Within PBE, triclinic Al$_{5}$PAs$_{4}$ (P1) is found to have a cell parameter a of 4.023 Å, a b lattice parameter of 4.024 Å and a lattice parameter c of 16.59 Å.
Within PET-OMat-S (machine-learned potential), trigonal In$_{6}$As$_{5}$Sb (P3m1) is found to have a formation energy per atom of -0.20 eV per atom.
trigonal LiCrPBr (P3m1) was studied in PBEsol, where its volume equals 17.4 Å3/atom.
Within r2SCAN, a neutral O vacancy (site 4 of 4) in Cd2MoWO8 (P2) (24-atom cell, from the pure elements) is found to have an energy of formation of 4.88 eV.
Within PBE0@PBE, the (100) surface of tetragonal Ba$_{4}$In$_{2}$S$_{5}$Te$_{2}$ (P4/mbm) (t$_{film}$ = 8.5 Å) is found to have an E$_{vac}$ − E$_{CBM}$ of 2.24 eV.
MgHf2O5 (Cmcm) was studied in PBEsol, where its calculated direct band gap equals 4.841 eV.
Within PET-OMAD-S (machine-learned potential), the (0001) surface of ilmenite-type zinc tin trioxide (R-3) (t$_{film}$ = 18.7 Å) is found to have a surface energy σ of 0.46 J/m².
Within r2SCAN, the (111) surface of cubic PdTe$_{2}$ (palladium ditelluride) (Pa-3) (t$_{film}$ = 11.4 Å) is found to have a calculated energy gap of 0.00 eV. When bulk PdTe2 (P-3m1) is measured, the band gap is 0 eV (a metal, no gap).
The (100) surface of tetragonal LaRh$_{2}$InSb (I4mm) (t$_{film}$ = 4.4 Å) was studied in PBEsol, where its mean distance to the closest neighbouring atom equals 2.581 Å, its film thickness measured between the outermost atomic centers equals 4.367 Å and its shortest interatomic contact equals 2.537 Å.
Within PET-MAD-S 1.6 (machine-learned potential), the (10-10) surface of w-BN (P63mc) (13.3 Å film) is found to have a surface energy σ of 2.16 J/m².
rhombohedral ScZnInO$_{4}$ (R3m) was studied in PBEsol, where its formation energy per atom equals -2.23 eV per atom.
Within PBEsol, wurtzite carborundum (remark: doubtful: it includes the strain energy of another functional's geometry) is found to have a formation energy per atom of -0.27 eV per atom. In experiments on SiC (phase not stated), the formation enthalpy is -65.3 kJ/mol (298 K).
Within PBEsol, PtNi5 (C2/m) is found to have a density of states within about 0.2 eV of the Fermi energy of 1.601 states/eV per atom, an electron spin polarization in an energy window around E$_{F}$ of -76.36 % and a largest local spin magnetic moment μ$_{spin}$ of 0.764 μ_B.
Within PBE, the (010) surface of monoclinic Ge$_{2}$BiSbTe$_{5}$ (Cm) (t$_{film}$ = 6.2 Å) is found to have a surface energy σ of 0.08 J/m².
Substitutional B on the C site in Zr$_{2}$AlC MAX phase (dopant: B, 12.5%) was studied in r2SCAN (remark: doubtful: the average over energy may be far from the value at the Fermi level itself, and can even change the other way), where its density of states within about 0.4 eV of the Fermi energy equals 0.376 states/eV per atom.
The (001) surface of C54-titanium disilicide (t$_{film}$ = 6.4 Å) was studied in PBEsol, where its mean distance to the closest neighbouring atom equals 2.529 Å, its film thickness measured between the outermost atomic centers equals 4.305 Å and its shortest interatomic contact equals 2.511 Å.